Ba6TeO6(O2)3 (space group R-3) by HSE06 -> calculated minimum direct energy gap 3.94 eV
Rb2AgSbCl6 (space group P21/c) by HSE06 -> calculated minimum direct energy gap 3.22 eV
zircon ThGeO4 by HSE06 -> calculated minimum direct energy gap 5.94 eV
ZrNF (space group P21/m) by r2SCAN+rVV10 -> calculated minimum direct energy gap 2.46 eV
BaCu2MnO6 (space group R-3) by r2SCAN+U -> calculated minimum direct energy gap 1.71 eV
TlCdGaS4 (space group I-4) by HSE06 -> calculated minimum direct energy gap 2.18 eV
Rb2AlBO4 (space group F-43m) by r²SCAN -> calculated minimum direct energy gap 5.59 eV
Na2SO4 (space group Cmcm) by r²SCAN -> calculated minimum direct energy gap 6.18 eV
ScGaO2(OH)2 (space group Pm) by HSE06 -> calculated minimum direct energy gap 5.69 eV
ZrAs2O7 (space group P212121) by r²SCAN -> calculated minimum direct energy gap 4.82 eV
CaAlTaO5 (space group C2/c) by r²SCAN -> calculated minimum direct energy gap 4.57 eV
CaMg2Bi2 (space group P-3m1) by HSE06 -> calculated minimum direct energy gap 1.12 eV
TlBi(AsO4)2 (space group I-4m2) by HSE06 -> calculated minimum direct energy gap 3.51 eV
CrVO4-type TlPO4 by HSE06 -> calculated minimum direct energy gap 2.98 eV
Zn3In2S6 (space group P3m1) by r²SCAN -> calculated minimum direct energy gap 0.25 eV [experiment: band gap = 2.8 eV (optical absorption)]
LiBiZrF8 (space group I-4) by HSE06 -> calculated minimum direct energy gap 7.35 eV
ZnSnF6 (space group R-3) by HSE06 -> calculated minimum direct energy gap 6.36 eV, calculated Eg (with SOC) 6.36 eV
TlGaO2 (space group R32) by HSE06 -> calculated minimum direct energy gap 3.50 eV
ZnAl2Te4 (space group I-4) by HSE06 -> calculated minimum direct energy gap 2.53 eV
Be4TeSe3 (space group R3m) by HSE06 -> calculated minimum direct energy gap 3.47 eV
LiZn2AlTe4 (space group Pnma) by HSE06 -> calculated minimum direct energy gap 2.40 eV
Ba2InSbO6 (space group Fm-3m) by HSE06 -> calculated minimum direct energy gap 2.74 eV
Li2BaCaH6 (space group Fm-3m) by HSE06 -> calculated minimum direct energy gap 2.82 eV
Ba2PbZrO6 (space group Fm-3m) by HSE06 -> calculated minimum direct energy gap 3.87 eV
KMnO4 (space group I-42m) by r²SCAN -> calculated minimum direct energy gap 2.13 eV
K3NbS4 (space group Pnma) by HSE06 -> calculated minimum direct energy gap 3.31 eV
Na2ZrS3 (space group C2/m) by HSE06 -> calculated minimum direct energy gap 2.85 eV
YOBr (space group P4/nmm) by HSE06+D3 -> calculated minimum direct energy gap 5.60 eV, D_calc 5.33 g cm⁻³, ΔE vs. competing phases -102 meV/atom
MgAlH5 (space group C2221) by HSE06 -> calculated minimum direct energy gap 4.62 eV
ScAlTeO6 (space group P312) by LDA -> calculated minimum direct energy gap 3.25 eV
PrAlH6 (space group R-3m) by HSE06 (remark: 4f levels left out) -> calculated minimum direct energy gap 3.86 eV
LuBi3O6 (space group R-3) by HSE06 -> calculated minimum direct energy gap 3.58 eV